{"compound": "HfSe3TeZr", "space_group": "P3m1", "method": "optPBE-vdW", "theoretical energy gap [eV]": 0.00}
{"compound": "YInF4", "space_group": "C2/c", "method": "PBEsol", "ΔEf [eV atom⁻¹]": -3.25}
{"compound": "Mo2NbSb", "space_group": "P42/mmc", "method": "PBEsol", "cell volume per atom [A^3/atom]": 16.7}
{"compound": "Zr3S2Se4", "space_group": "R3", "method": "r²SCAN+D3(BJ)", "ΔEf [eV atom⁻¹]": -1.68}
{"compound": "Au8CoCu", "space_group": "Cmmm", "method": "r²SCAN+rVV10", "remark": "not the ground state", "cell volume per atom [A^3/atom]": 16.2}
{"compound": "CNNb2W2", "space_group": "P3m1", "method": "r²SCAN", "density ρ [g cm⁻³]": 12.23, "nearest-neighbor distance averaged over all atoms [Å]": 2.141, "cell parameter a [Å]": 3.100, "c-axis lattice parameter [Å]": 9.457, "average nearest-neighbor distance at the 3-coordinate W site [Å]": 2.128}
{"compound": "RhIr2Al3", "space_group": "P4/mmm", "method": "r²SCAN-L", "ΔEf [eV atom⁻¹]": -1.01}
{"compound": "wolframite-type magnesium molybdate", "space_group": "P2/c", "system": "-3.6% equibiaxial strain in (001)", "method": "r²SCAN", "remark": "without LO-TO splitting", "ω_max(Γ) [1/cm]": 937}
{"compound": "Ti4TaWAl6", "space_group": "C2/m", "method": "AM05", "density of states within about 0.4 eV of the Fermi energy [states/eV per atom]": 0.682, "mixing enthalpy with respect to Cmmm Ti2TaAl3 and Cmmm Ti2WAl3 [meV/atom]": 8.913}
{"compound": "AsGaInN", "space_group": "P3m1", "method": "PBEsol", "theoretical energy gap [eV]": 0.00}
{"compound": "BiI2SbTe2", "space_group": "Pm", "method": "rVV10", "cell volume per atom [A^3/atom]": 38.2}
{"compound": "RbNaTe", "space_group": "P4/nmm", "method": "PBEsol", "ΔEf [eV atom⁻¹]": -0.99}
{"compound": "NbVPt2", "space_group": "P4/mmm", "method": "r²SCAN", "density of states within about 0.2 eV of the Fermi energy [states/eV per atom]": 0.602, "mean carrier speed at the Fermi energy [10⁵ m/s]": 5.167}
{"compound": "NbVW", "space_group": "P4/nmm", "method": "PBEsol", "ρ(300 K) [μΩ-cm]": 15.2}
{"compound": "AuNi", "space_group": "P4/nmm", "system": "at p = 8 GPa", "method": "HSE06", "remark": "doubtful: the cell isn't fully relaxed; without LO-TO splitting", "ω_max(Γ) [1/cm]": 258}
{"compound": "AsLiRuZr", "space_group": "F-43m", "system": "constrained to the LiZrRuSb lattice", "method": "MN12-SX", "theoretical minimum direct band gap [eV]": 1.122}
{"compound": "thallium hexafluoroantimonate (TlSbF6)", "space_group": "C2/m", "method": "PBEsol", "ΔEf [eV atom⁻¹]": -2.24}
{"compound": "AlIn3N2PAs", "space_group": "P1", "system": "-1% uniaxial strain along [001]", "method": "PBEsol", "remark": "doubtful: the gap is so narrow that the bands may be crossed or inverted", "theoretical minimum direct band gap [eV]": 0.216}
{"compound": "Ni2O4Pb", "space_group": "Fd-3m", "method": "r²SCAN", "density of states within about 0.4 eV of the Fermi energy [states/eV per atom]": 0.238, "spin polarization P close to the Fermi level [%]": 62.10, "highest spin moment of any atom [Bohr magnetons]": 1.635}
{"compound": "Mg3SeTe3Zn", "space_group": "Pmm2", "method": "r²SCAN+D4", "cell volume per atom [A^3/atom]": 30.2}
{"compound": "Co2CuTi3", "space_group": "P-3m1", "method": "PBEsol+SOC", "magnetic moment [μ_B/atom]": 0.17}
{"compound": "silver bismuthate (AgBiO3)", "space_group": "C2/m", "method": "PBEsol", "remark": "without LO-TO splitting", "ω_max(Γ) [1/cm]": 509}
{"compound": "MgMnCo2", "space_group": "P4/mmm", "system": "-2.25% biaxial strain in the (001) plane", "method": "r²SCAN", "magnetic moment [μ_B/atom]": 0.99}
{"compound": "33R-silicon carbide", "space_group": "R3m", "system": "+1.5% equibiaxial strain in (0001)", "expt.": "unstrained SiC (F-43m): electronic permittivity 6.52; unstrained SiC (hexagonal, P63mc): refractive index 2.75 (single crystal, at 413.3 nm, 298 K); unstrained SiC (α (4H or 6H)): size of the birefringence 0.043 (single crystal, at 589 nm)", "method": "r²SCAN", "softest optical mode frequency at q = 0 (negative if unstable) [1/cm]": 85.90, "mean high-frequency relative permittivity": 6.681, "directionally averaged long-wavelength refractive index": 2.585, "linear birefringence (e-ray index minus o-ray index)": 0.015}
{"compound": "calcium peroxide (CaO2)", "space_group": "C2/c", "method": "AM05", "theoretical energy gap [eV]": 2.85}
{"compound": "RuSc4", "space_group": "I4/m", "method": "HSE06", "theoretical energy gap [eV]": 0.00}
{"compound": "AsClTe", "space_group": "P63mc", "method": "DD-RSH-CAM", "theoretical minimum direct band gap [eV]": 1.832}
{"compound": "AlGaSSe2TeZn", "space_group": "P1", "method": "r²SCAN", "hole eff. mass (directional harmonic avg.) [m0]": 0.394, "shear modulus (VRH average) [GPa]": 25.97, "E_VRH [GPa]": 64.96, "VRH Poisson's ratio": 0.251, "longitudinal sound velocity vl (polycrystalline) [km/s]": 4.150}
{"compound": "FeGaMnPt", "space_group": "F-43m", "method": "PBEsol", "C12 [GPa]": 198.7, "C44 [GPa]": 122.3, "highest spin moment of any atom [Bohr magnetons]": 2.983, "VRH Poisson's ratio": 0.364}
{"compound": "Cu2In6LaY", "space_group": "Amm2", "method": "PBEsol", "density of states within about 0.2 eV of the Fermi energy [states/eV per atom]": 0.275}
{"compound": "ZrSeS", "space_group": "P2/m", "method": "LDA", "remark": "without LO-TO splitting", "ω_max(Γ) [1/cm]": 322}
{"compound": "Ag2In2Se3Te", "space_group": "C2", "method": "r²SCAN", "ΔEf [eV atom⁻¹]": -0.49}